Calculated properties

Formula	Space group	System	measured	Method	Remark	Result
ThScGe2	Pmmn	-	-	r2SCAN	-	net magnetic moment 0.00 μB per atom
hexagonal Hf4B2BiS	P-6m2	-	-	r2SCAN	-	bulk modulus 133 GPa
CdO	F-43m	-	CdO (Fm-3m): volume 12.94 Å³/atom (diffraction)	r2SCAN, at 300 K with vibrations	-	volume at 300 K with vibrations by r2SCAN 16.37 Å³ per atom
orthorhombic Y3CN	Imm2	spin-orbit: if heavy	-	r2SCAN with the coupling to phonons	-	Sommerfeld coefficient γ in r2SCAN, with any correction for spin-orbit coupling 4.65 mJ/(mol K²)
tetragonal KLi2Al3As2P2	I-4m2	temperature: 300	-	Boltzmann equation in PET-MAD, on a structure that the potential relaxed and DFT didn't	-	mean lattice thermal conductivity at 300 K by the Boltzmann equation in a learned potential 5.32 W/(m K); lattice thermal conductivity in its best direction at 300 K by the Boltzmann equation in a learned potential 7.18 W/(m K); lattice thermal conductivity in its worst direction at 300 K by the Boltzmann equation in a learned potential 1.60 W/(m K); ratio of the best direction's lattice thermal conductivity to the worst's at 300 K by the Boltzmann equation in a learned potential 4.50; mean lattice thermal conductivity with one isotope of each element at 300 K by the Boltzmann equation in a learned potential 5.38 W/(m K); mean width of the phonons, as a share of their frequency, at 300 K by the Boltzmann equation in a learned potential 1.32 %
tetragonal SnGeSbP	P4mm	-	-	r2SCAN, for the best-conducting or the mean polarisation	-	energy of the lowest plasmon for the best-conducting or the mean polarisation 16.03 eV
GeB2As4O11	C2	-	-	HSE06	-	formation energy -1.62 eV per atom
trigonal Sc7Ge2N10	P-3m1	-	-	r2SCAN	-	formation energy -1.52 eV per atom
orthorhombic LaWB4	Pbam	temperature: 300	-	HSE06	-	lattice thermal conductivity along c at 300 K by the Boltzmann equation in HSE06 54.18 W/(m K)
monoclinic Cu3Mg2TaO6	C2/m	-	-	r2SCAN	-	shear modulus 53 GPa; Young's modulus 140 GPa
tetragonal Hg4TeSeS2	I-42m	-	-	r2SCAN+rVV10	-	volume 28.6 Å³ per atom
rhombohedral MgNiO3	R-3	-	-	r2SCAN+U+rVV10	-	formation energy -1.66 eV per atom
orthorhombic PtVO4	Cmmm	temperature: 300	-	Boltzmann equation in r2SCAN+U	without scattering by spins	mean lattice thermal conductivity in r2SCAN+U at 300 K 49.5 W/(m K); lattice thermal conductivity in its worst direction at 300 K by the Boltzmann equation in r2SCAN+U 33.84 W/(m K); ratio of the best direction's lattice thermal conductivity to the worst's at 300 K by the Boltzmann equation in r2SCAN+U 2.32
rhombohedral RbBiO3	R-3	-	-	r2SCAN	-	formation energy -1.26 eV per atom
cubic Li2PdAu	Fm-3m	-	-	r2SCAN	-	net magnetic moment 0.00 μB per atom
Li2ZrN2	P-3m1	-	-	r2SCAN	-	bulk modulus 143 GPa
(011) orthorhombic Sc4TiO8 surface	Amm2	-	-	LDA	-	surface energy 0.97 J/m²
trigonal KInW2O8	P-3m1	-	-	r2SCAN	-	bulk modulus 37 GPa
monoclinic LiBe2AlGe4S8Cl8	C2	-	-	r2SCAN	-	volume 25.2 Å³ per atom
rhombohedral MgInGaTe2Se2	R3m	-	-	r2SCAN+rVV10	-	volume 29.1 Å³ per atom
orthorhombic Mn2TiO6	Pnnm	-	-	r2SCAN+U	-	formation energy -2.32 eV per atom
L12 Fe3Ga	Pm-3m	-	-	r2SCAN	-	ratio of the second-greatest to the greatest of the three principal plasma energies 1; share of sunlight that a flat surface absorbs 35 %; transmittance of daylight through a film 10 nm thick 20 %; plasmonic quality −ε1/ε2 at 555 nm 0.59; reflectance at 555 nm 66 %; contrast of the reflectance between polarisations at 555 nm 0 points
trigonal SbSe	P-3m1	-	-	r2SCAN with spin-orbit coupling	-	band gap by r2SCAN with spin-orbit coupling 0.00 eV
(0001) rhombohedral BeGaBO4 surface	R-3	-	-	r2SCAN	-	ionization potential 6.94 eV